First-principles data

Ni3AgCu2Ge2 [Pmm2] by PET-OMat-S (machine-learned potential) → volume per atom 13 Å³/atom
Ti3AlN [Pm-3m], +1.5% biaxial strain in the (001) plane by DFT-PBEsol → volume per atom 14 Å³/atom
fcc nickel, -2.25% uniaxial strain along [110] by DFT-PBE → volume per atom 11 Å³/atom; vs experimental value: unstrained Ni (Fm-3m): volume = 10.94 Å³/atom (diffraction)
Pd3As [I-4] by PET-MAD-S 1.6 (machine-learned potential) → volume per atom 15 Å³/atom
HfSnGe2O8 [Cmmm] by DFT-PBE → volume per atom 11 Å³/atom
RuIn2 [Fddd] by MACE-MPA-0 (machine-learned potential) → volume per atom 19 Å³/atom
t-hafnium dioxide, at 8 GPa by BLYP → volume per atom 11 Å³/atom; vs experimental value: HfO2 (P21/c) at ambient pressure: volume = 11.53 Å³/atom (diffraction)
tellurium(II) iodide [P4_2/mnm], at 2 GPa by r²SCAN+D3(BJ) → volume per atom 42 Å³/atom
TiO2 [P6222] by AM05 → volume per atom 20 Å³/atom; vs experimental value: TiO2 (P42/mnm): volume = 10.40 Å³/atom (diffraction)
Ga2AlAs2Sb [Imm2], -1.5% uniaxial strain along [100] by DFT-r2SCAN → volume per atom 25 Å³/atom
InBNAs [P3m1] by rev-vdW-DF2 → volume per atom 15 Å³/atom
HfZr2TiO8 [C222], -1.6% uniaxial strain along [001] by DFT-PBEsol → volume per atom 13 Å³/atom